C5Ta2V3 (P-6m2, no. 187)
functional: DFT-PBEsol
volume: 10.0 Å³/atom

C3Si3Ta5Ti (Cm, no. 8), -1.5% isotropic strain within the (001) plane
functional: DFT-PBEsol
volume: 13.4 Å³/atom

InCu3O2 (R-3m)
functional: DFT-PBEsol
volume: 15.4 Å³/atom

Pb4SSeTe2 (P2/m, no. 10)
functional: PW91
volume: 31.7 Å³/atom

FeO3Pb2 (Immm, no. 71)
functional: MACE-MPA-0 (machine-learned potential)
volume: 16.2 Å³/atom

CuAl2 (I4/mmm), +2.4% biaxial strain in the (001) plane
functional: MACE-MPA-0 (machine-learned potential)
volume: 15.0 Å³/atom
observed: unstrained CuAl2 (I4/mcm): volume 14.96 Å³/atom (diffraction)

Ba2O9SnSrZr2 (P3m1, no. 156), at a pressure of 16 GPa
functional: PET-OMat-S+D3(BJ) (machine-learned potential)
volume: 13.3 Å³/atom

BrCsGeI2 (Pmmm, no. 47), +2% isotropic strain within the (001) plane
functional: DFT-r2SCAN
volume: 40.5 Å³/atom

tetragonal SiS2 (I-42d), -4.5% uniaxial strain along [100]
functional: SevenNet-l3i5 (machine-learned potential)
volume: 22.6 Å³/atom
observed: unstrained SiS2 (I-42d): volume 21.34 Å³/atom (diffraction)

BSi3V5 (P63/mcm, no. 193)
functional: DFT-PBE
volume: 12.1 Å³/atom

Al2AsGa2N2P (P2, no. 3), +1% isotropic strain within the (001) plane
functional: DFT-r2SCAN
volume: 15.8 Å³/atom

ordered Hf0.5Zr0.5O2 (Pmn21, no. 31), at a pressure of 20 GPa
functional: SCAN
volume: 11.5 Å³/atom